InGa₅As₆ (space group P31m), +3% axial strain along [11-20] at fixed cross-section; MACE-MPA-0 (machine-learned potential); strain energy 6.565 meV per atom; uniaxial stress σ (positive in tension) 2.779 GPa
YCuIn₅ (space group P4/mmm); DFT (PBEsol); electronic density of states near the Fermi level (within about 0.2 eV) 0.419 states/eV per atom
AgSnGaF₆ (space group P3), (0001) biaxial strain, ε = -1.5%; HSE06+BSE; binding energy Eb of the lowest-energy direct exciton 2.355 eV; lowest bright exciton energy 4.529 eV; refractive index at 589 nm including excitonic effects 1.866
TiNbAlC (space group P-6m2); PBEsol+DMFT; largest long-lived d-shell local moment in the paramagnetic state 0.050 μB; largest equal-time local magnetic moment of any d shell 1.695 μB; QP mass enhancement 1.094
altaite (PbTe), +2.25% [110] uniaxial strain; r²SCAN+SOC; volume per atom 35 Å^3/atom; vs measured: unstrained PbTe (Fm-3m): volume = 33.61 Å³/atom (298 K, diffraction)
orthorhombic BaSi2 (space group Pnma); r²SCAN+D3(BJ) (remark: doubtful: it includes the strain energy of another functional's geometry); formation energy from the elements -0.5 eV per atom; vs measured: formation enthalpy = -36.6 kcal/mol (298 K)
BaAuMg₂Si (space group I4mm), constrained to the BaAuIn₂Si lattice; DFT (r2SCAN); c-axis resistivity–mean free path product 16.36 10⁻¹⁶ Ω m²
AlB2N3 (space group Cmc21), +2% biaxial strain in the (001) plane; PET-OMat-S (machine-learned potential); strain energy 12.41 meV per atom; average in-plane stress (tensile positive) 13.13 GPa
TaNbWSi6 (space group P2); AM05; formation energy from the elements -0.6 eV per atom
Y₂Se₃ (space group R-3m); r²SCAN+rVV10; formation energy from the elements -2.1 eV per atom
ordered W₁.₅Mo₀.₅Ru (space group Cmmm), constrained to the Nb₃MoRu₂ lattice; revTPSS; electronic density of states near the Fermi level (within about 0.2 eV) 0.967 states/eV per atom
MgSnO3 (space group P21/m), -2.4% uniaxial strain along [010]; hybrid DFT (HSE06); lowest zone-center optical phonon frequency (negative if imaginary) 94.52 1/cm
ZnSnSb₂ (space group I-42d), (001) biaxial strain, ε = +1.2%; DFT (r2SCAN); volume per atom 32 Å^3/atom
CsKCa2As2 (space group P4mm), on the lattice of CsKCa2P2; DD-r²SCANH; calculated minimum vertical band gap 2.809 eV
Cs2TlCl5 (space group I4mm); r²SCAN+D4; me* 0.68 m_e
Ba₂SrMgO (space group P4/mmm); DFT (PBEsol); compression modulus 30 GPa
InTaO₄ (space group P2₁/c); r²SCAN+D3(BJ)-ATM; mean clamped-ion dielectric constant 4.633; long-wavelength refractive index n∞ averaged over polarisation directions 2.153
VRh (space group P4/mmm); HSE12 (remark: without LO-TO splitting); highest Γ-point phonon frequency 278 1/cm
CdZn₄Se₂Te₃ (space group R3m), -1% [1-100] uniaxial strain; HISS+SOC; calculated band gap Eg 1.1 eV
Ga2PN (space group P4/mmm), +2.4% biaxial strain in the (001) plane; DFT (r2SCAN) (remark: without LO-TO splitting); highest Γ-point phonon frequency 430 1/cm
Ti5W4 (space group P-3m1); DFT (r2SCAN); volume per atom 16 Å^3/atom
ZnPtO₃ (space group R3c); B3PW91; volume per atom 11 Å^3/atom
Hg₂Cd₃S₂Te₃ (space group Imm2), constrained to the Hg₂Zn₃S₂Te₃ lattice; DFT (r2SCAN); calculated band gap Eg 0.4 eV
VFe₄Pd (space group F-43m), constrained to the NbFe₄Pd lattice; WC (remark: doubtful); calculated band gap Eg 0.0 eV
KLiSn₂Br₆ (space group R3); DFT (r2SCAN); hole effective mass mh* harmonically averaged over directions 0.705 m_e
BaCd2P2 (space group P-3m1); DFT (PBEsol) (remark: without LO-TO splitting); highest Γ-point phonon frequency 257 1/cm; vs measured: highest zone-centre phonon = 262 cm⁻¹ (powder, Raman)
SnGeSi₂O₈ (space group P2/m); DFT (r2SCAN); formation energy from the elements -2.3 eV per atom
Mo₂Pd₅Ir (space group Amm2); hybrid DFT (HSE06); volume per atom 15 Å^3/atom
O (space group Cmme); HSE06+D3 (remark: without LO-TO splitting); highest Γ-point phonon frequency 1720 1/cm
Z-phase TaCrN; hybrid DFT (HSE06); electronic density of states near the Fermi level (within about 0.2 eV) 0.269 states/eV per atom; VRH shear modulus G 209.8 GPa; VRH Young's modulus 520.4 GPa; second-order elastic constant C11 687.0 GPa; second-order elastic constant C12 254.9 GPa; second-order elastic constant C13 150.2 GPa
Cu2GaAlOSe3 (space group P1); SevenNet-0 (machine-learned potential) (remark: without LO-TO splitting); highest Γ-point phonon frequency 634 1/cm
In₃Ga₂As₄Sb (space group R3m); DFT (r2SCAN); volume per atom 27 Å^3/atom